First-principles data

We ran HSE06 on Ag2HfSO6 in Fm-3m (at 7.5 GPa) and found that its lattice parameter along the a axis is 7.379 Å, its density is 8.635 g/cm³, its average nearest-neighbour interatomic distance is 1.879 Å, its minimum distance from Hf to its nearest neighbors is 2.045 Å, its longest Hf–neighbour distance in the first coordination sphere is 2.045 Å and its volume strain εV is -3.069 %.
We ran GLLB-SC on KCdCO3F in No. 187 and found that its calculated bandgap is 4.45 eV. Experimentally, it has an optical gap of 5.46 eV (powder, UV-vis diffuse reflectance).
When NaCuZrS3 in No. 63 is calculated with HSE06, the calculated bandgap is 1.42 eV. Measurements on it find a band gap of 1.4 eV (powder, diffuse reflectance).
We ran PBEsol on CdZnPbSe4 in No. 82 (at the lattice parameters of CdZnSnSe4) (remark: doubtful: the gap is so narrow that the bands may be inverted) and found that its electron effective mass is 0.05 m_0.